Formula  Symmetry  System  Functional  Remark  Result  experiment
WMo₂S₄Te₂  P3m1  -  rev-vdW-DF2  -  energy of formation -0.67 eV per atom  -
Sc₃As₂Se  P3̄m1  -  r²SCAN  -  density 4.885 g/cm³; mean distance to the nearest neighbour 2.710 Å; lattice constant a 3.875 Å; lattice constant c 9.506 Å; mean distance from the Se site to its 6 nearest neighbours 2.812 Å  -
Ta₄RuFe₃  P4/mmm  -  r²SCAN  -  elastic constant C13 171.8 GPa; elastic constant C33 335.0 GPa; elastic constant C44 81.51 GPa; largest spin moment on one atom 1.853 μB; Poisson's ratio (Hill average) 0.341; longitudinal speed of sound in a polycrystal 4.890 km/s  -
PtTa₂Te₆  C2/m  on the lattice of PtV2Te6  r2SCAN+D3(BJ)  -  density of states within about 0.2 eV of the Fermi level 0.468 states/eV per atom  -
CdPbMg2O4  Pmm2  -  r2SCAN+rVV10  -  calculated smallest direct gap 1.890 eV  -
SnSi₂O₆  C2  on the lattice of Si2GeO6  GGA-PBEsol  without LO-TO splitting  top optical phonon 1050 cm⁻¹  -
BaCa₂Ga₄  Immm  -  LDA  -  density of states within about 0.2 eV of the Fermi level 0.793 states/eV per atom  -
YBr₃  P6₃/m  on the lattice of CeBr3  MACE-MPA-0 (machine-learned potential)  -  elastic constant C11 9.70 GPa; elastic constant C12 10.11 GPa; elastic constant C13 26.20 GPa; elastic constant C33 56.35 GPa; elastic constant C44 22.02 GPa  -
C₄H₁₀N₁₂O₈  C2/c  -  rVV10  -  volume 9.9 Å³ per atom  volume 10.27 Å³/atom (296 K, diffraction)
Nb₆Pt₇  R3̄m  -  PET-OMat-S (machine-learned potential)  -  energy of formation -0.47 eV per atom  -
Rh₇Li  Fm3̄m  -  PET-OMat-S (machine-learned potential)  -  volume 13.8 Å³ per atom  -
MgTiO₃  I4/m  -  SevenNet-0 (machine-learned potential)  -  volume 14.2 Å³ per atom  MgTiO3 (R-3): volume 10.26 Å³/atom (diffraction)
Nb₃W₄Mo  P4/mmm  -3% uniaxial strain along [110]  TPSS  -  reflectance at 589 nm 58.92 %; extinction coefficient at 589 nm 3.720; refractive index at 193 nm 1.006; extinction coefficient at 193 nm 3.182  -
Cs₆H₄ClF  C2/m  -  evGW0@r2SCAN  -  calculated smallest direct gap 5.537 eV  -
Sn₃PbTe₄  Pm3̄m  -  HSE06  -  calculated smallest direct gap 0.218 eV  -
MnAu₉Cu₂  P4/mmm  -  r²SCAN  -  calculated band gap 0.00 eV  -
NaLaSn₂O₆  P4/mmm  -  GGA-PBEsol  -  calculated smallest direct gap 2.191 eV  -
TaCo₂  Fd3̄m  no spin  GGA-PBEsol  -  volume 12.2 Å³ per atom  TaCo2 (Fd-3m): volume 12.59 Å³/atom (diffraction)
Hf₄AlC₂Se  P6̄m2  -  PET-MAD-S 1.6 (machine-learned potential)  -  lowest optical phonon at the zone centre (negative if imaginary) 64.50 cm⁻¹  -
Ba2ZnGa  Imm2  -  LDA  -  volume 28.3 Å³ per atom  -
Sr₂LuIn₃O₈  R3̄m  -  GGA-PBEsol  -  energy of formation -2.32 eV per atom  -
Pd₇Ni  Fm3̄m  spins alternating (001) planes  GGA-PBEsol  -  density 11.83 g/cm³; mean distance to the nearest neighbour 2.711 Å  -
Pd8Sn3  C2/m  +3% uniaxial strain along [100]  r2SCAN+D3(BJ)-ATM  doubtful: the average over energy may be far from the value at the Fermi level itself, and can even change the other way  density of states within about 0.4 eV of the Fermi level 0.411 states/eV per atom  -
delafossite PdCoO2  R-3m  -2% uniaxial strain along [0001]  PBEsol+DMFT  -  largest lasting moment of a d shell in the paramagnet 0.051 μB; largest instantaneous moment of a d shell 1.030 μB; mass enhancement of the quasiparticles 1.210  -